Calculated properties

We ran r2SCANh on CaUZr22O24N16 [No. 6] and found that its cell volume per atom is 14.4 Å^3/atom.
We ran r2SCAN+rVV10 on the cesium mercury selenide Cs2HgSe2 [No. 55] and found that its cell volume per atom is 40.0 Å^3/atom. Experiment gives it a volume of 39.83 Å³/atom (100 K, diffraction).
When Ba8Bi3AsSe2 [No. 1] is calculated with r2SCAN, the cell volume per atom is 39.6 Å^3/atom.
We ran r2SCAN on Y2HfN2Se2 [No. 142] and found that its cell volume per atom is 18.7 Å^3/atom.
We ran r2SCAN on the actinium cadmium oxide Ac2CdO4 [No. 61] and found that its cell volume per atom is 17.5 Å^3/atom.
When TaCu3Po3Se [Cm] is calculated with r2SCAN, the cell volume per atom is 27.3 Å^3/atom.
We ran r2SCAN+rVV10 on the lithium mercury cadmium sulfide Li8HgCd3S8 [No. 35] and found that its cell volume per atom is 19.2 Å^3/atom.
When Ti8GaGe2As [Pmm2] (no spin) is calculated with r2SCAN, the cell volume per atom is 15.6 Å^3/atom.
We ran r2SCAN on the manganese tungsten nitride Mn2W3N5 [No. 187] and found that its cell volume per atom is 10.2 Å^3/atom.
When Pb3Ta2SeS3 [No. 160] is calculated with vdW-DF3-opt2, the cell volume per atom is 23.3 Å^3/atom.
We ran r2SCAN on Sc3Hf2B4N3 [P63/mmc] and found that its cell volume per atom is 10.7 Å^3/atom.
When Sr2SnGeTe4 [R-3m] is calculated with r2SCAN, the cell volume per atom is 34.0 Å^3/atom.